DFT results

| Compound | Symmetry | Case | Theory | Theoretical bandgap [eV] | observed |
|---|---|---|---|---|---|
| LiAg | P-6m2 | at the lattice parameters of LiPt | GGA-PBE | 0.0 | - |
| layered LiRhO2 | - | - | MS2 | 2.2 | - |
| rock-salt BaTe | - | +1.5% [001] uniaxial strain | PW91 | 1.5 | - |
| BaCu2As2 | I4/mmm | - | GGA-PBE | 0.0 | - |
| RbYS2 | R-3m | (0001)-plane biaxial strain: -1% | HSE06@PBE | 3.2 | RbYS2 (R-3m): band gap 4.04 eV (doped, band edge in photoluminescence excitation) |
| AlH3 | R-3c | (0001)-plane biaxial strain: +1.5%, cell clamped out of plane | GW (G₀W₀@PBE) | 4.4 | unstrained AlH3 (R-3c): optical gap 3.72 eV (powder, UV-vis diffuse reflectance absorption edge) |
| rock-salt LaSb | - | (001)-plane biaxial strain: -2% | GGA-PBEsol | 0.0 | unstrained LaSb (NaCl type, Fm-3m): band gap 0 eV (a metal, no gap) |
| ScGaAl2N4 | P4mm | - | PBE0 | 2.6 | - |